First-principles data

Formula, Symmetry, Functional, Cell volume per atom [A^3/atom], lab value
H3PO4 (phosphoric acid), No. 14, vdW-DF-cx, 10.2, "volume 9.80 Å³/atom (293 K, diffraction)"